Computed values

Q: What does r2SCAN+rVV10 give for Li2TlICl2 (I-42m)?
A: The volume is 26 Å³ per atom.

Q: What does r2SCAN give for NbMo$_{2}$Ir (Ama2, no. 40)?
A: The volume is 16 Å³ per atom.

Q: What does MACE-MPA-0 (machine-learned potential) give for CaLa2Ni2 (Cmmm)?
A: The volume is 27 Å³ per atom.

Task: estimate the r2SCAN result for YNi4ZnSn2 (R-3m).
Answer: volume 16 Å³ per atom

Task: estimate the HSE06 result for Ca$_{2}$AgPdZn (C2/c, no. 15).
Answer: volume 23 Å³ per atom

Q: What does PBEsol give for AcHO$_{2}$ (P2$_{1}$, no. 4)?
A: The volume is 14 Å³ per atom.

Q: What does SevenNet-0 (machine-learned potential) give for Hf$_{2}$SiGeO$_{8}$ (I$\bar{4}$m2, no. 119)?
A: The volume is 11 Å³ per atom.

Task: estimate the r2SCAN result for AuSnAs (P3m1, no. 156).
Answer: volume 22 Å³ per atom

Task: estimate the r2SCAN result for WC-type ZrSe.
Answer: volume 20 Å³ per atom

Task: estimate the PBEsol result for GaAl$_{2}$N$_{3}$ (P31m, no. 157).
Answer: volume 11 Å³ per atom

Task: estimate the HSE06 result for scheelite lutetium orthovanadate.
Answer: volume 11 Å³ per atom
Experiment gives LuVO4 (I41/amd) a volume of 12.80 Å³/atom (298 K, diffraction).

Task: estimate the r2SCAN result for Mg2STe (I-42d).
Answer: volume 28 Å³ per atom